DFT results

## orthorhombic calcium indium sulfide (CaIn2S4) in Cccm, No. 66
r2SCAN+rVV10 results
heat of formation: -1.22 eV per atom

## trigonal NiSiTeO6 in P312, No. 149
HSE06 hybrid DFT results
average volume per atom: 10.1 Å3/atom

## rhombohedral thallium gallium fluoride (TlGa3F12) in R-3m, No. 166
HSE06 hybrid DFT results
calculated band gap E_g: 5.80 eV

## orthorhombic yttrium copper silicide (Y2CuSi) in Amm2, No. 38
r2SCAN+rVV10 results
mass density: 5.08 g cm⁻³
formation energy with respect to competing phases: 17 meV per atom
cohesive energy (E_coh): 5.01 eV per atom
electronic density of states at the Fermi level N(E_F): 0.59 per eV per atom

## tetragonal lithium magnesium telluride (Li6MgTe4) in P42/nmc, No. 137
r2SCAN, over all directions results
electron effective mass m*: 0.38 m_0

## trigonal ordered Ge0.75Si0.25 in P3m1, No. 156, (11-22) face
r2SCAN meta-GGA results
γ_surf: 1.27 J/m^2

## cubic intermetallic VFe2Zn in Fm-3m, No. 225
r2SCAN meta-GGA results
magnetic moment: 0.89 Bohr magnetons per atom

## trigonal sodium hafnium tin boride (NaHf4Sn2B6) in P-3m1, No. 164
r2SCAN meta-GGA results
average volume per atom: 13.9 Å3/atom

## tetragonal intermetallic Pd4AgHg3 in P4/mmm, No. 123
r2SCAN meta-GGA results
average volume per atom: 17.1 Å3/atom

## monoclinic CoGe in C2/m, No. 12, (31-1) face
RPBE results
DFT-RPBE adsorption energy E_ads of H: -0.15 eV

## orthorhombic intermetallic Y2CoRuGa2 in Pmc21, No. 26, (011) face
RPBE results
DFT-RPBE adsorption energy E_ads of N: -0.94 eV

## monoclinic Lu12Zr10GeSiO42 in Cm, No. 8, (011) face
r2SCAN meta-GGA results
γ_surf: 1.25 J/m^2

## K3Sr16Sm5As2S22 in Cm
r2SCAN+rVV10 results
average volume per atom: 27.0 Å3/atom

## HgIn6Te4 in P-1, (100) surface
r2SCAN+rVV10 results
remark: perhaps lowered by a distortion
γ_surf: 0.34 J/m^2

## ScCrO3 in Pnma
r2SCAN+U results
average volume per atom: 10.0 Å3/atom

## hexagonal lanthanum lutetium molybdenum antimonide (La3Lu3MoSb2) in P-62m, No. 189
r2SCAN meta-GGA results
average volume per atom: 29.6 Å3/atom

## tetragonal PbHf3Si4O16 in P-4m2, No. 115, (100) face
r2SCAN+rVV10 results
γ_surf: 1.27 J/m^2

## monoclinic titanium molybdenum carbide (TiMo3C4) in Pm, No. 6, (100) face
r2SCAN meta-GGA results
γ_surf: 2.37 J/m^2

## Sr6NbO8 in Fm-3m
r2SCAN meta-GGA results
mass density: 4.81 g cm⁻³
formation energy with respect to competing phases: 65 meV per atom
cohesive energy (E_coh): 5.62 eV per atom

## Na4(BH4)3Br in I-42m
G0W0 from r2SCAN results
calculated QP gap at the G0W0 level: 9.31 eV

## hexagonal CsTh6Ga2Al5Ge2Si9 in P-6m2, No. 187
r2SCAN meta-GGA results
mass density: 6.52 g cm⁻³
formation energy with respect to competing phases: 31 meV per atom
cohesive energy (E_coh): 4.86 eV per atom
electronic density of states at the Fermi level N(E_F): 0.49 per eV per atom

## Sc2Mg7Sn in P4/mmm
r2SCAN meta-GGA results
heat of formation: -0.14 eV per atom

## tetragonal TaW2Mo5Ge4Si12 in P4/mmm, No. 123
r2SCAN meta-GGA results
bulk modulus B: 208 GPa

## hexagonal potassium copper selenide (KCuSe) in P63/mmc, No. 194
r2SCAN meta-GGA results
heat of formation: -0.81 eV per atom

## orthorhombic tantalum nickel boride (TaNiB2) in Cmcm, No. 63
DFT (PBEsol) results
heat of formation: -0.66 eV per atom

## monoclinic La2AcWO6Cl3 in P21/m, No. 11
r2SCAN+rVV10 results
magnetic moment: 0.00 Bohr magnetons per atom

## tetragonal lithium copper oxide (LiCuO) in I4/mmm, No. 139
HSEsol results
calculated band gap E_g: 2.28 eV

## rhombohedral Ca2AgO2Cl in R-3m, No. 166
r2SCAN meta-GGA results
bulk modulus B: 66 GPa

## trigonal BaSe3S4 in P3, No. 143
HSE06 hybrid DFT results
calculated band gap E_g: 2.17 eV

## orthorhombic bismuth oxide (Bi2O3) in P21212, No. 18
r2SCAN meta-GGA results
average volume per atom: 18.1 Å3/atom
expt.: Bi2O3 (P-421c): volume = 16.91 Å³/atom (diffraction)

## Sc3CoGa2 in P4/mmm
r2SCAN meta-GGA results
mass density: 5.21 g cm⁻³
formation energy with respect to competing phases: 8 meV per atom
cohesive energy (E_coh): 4.32 eV per atom
electronic density of states at the Fermi level N(E_F): 0.37 per eV per atom

## tetragonal CaYSbTe in P4/mmm, No. 123
r2SCAN meta-GGA results
shear modulus of elasticity: 34 GPa
Young's modulus (Y): 84 GPa